Calculated properties

According to vdW-DF-cx, MoP (P-6m2) (+2% biaxial strain in the (10-10) plane) has an average volume per atom of 14.6 Å³/atom. Measurements on unstrained MoP (P-6m2) find a volume of 14.35 Å³/atom (diffraction).
At the DFT (PBE) level, Sc₆Co₁₆Si₇ (Fm3̄m) shows an average volume per atom of 12.7 Å³/atom.
At the GFN1-xTB (tight binding) level, In2PAs (Pmn21) shows an average volume per atom of 27.3 Å³/atom.
At the GFN1-xTB (tight binding) level, AlB3N4 (R3m) (at 4.5 GPa) shows an average volume per atom of 7.1 Å³/atom.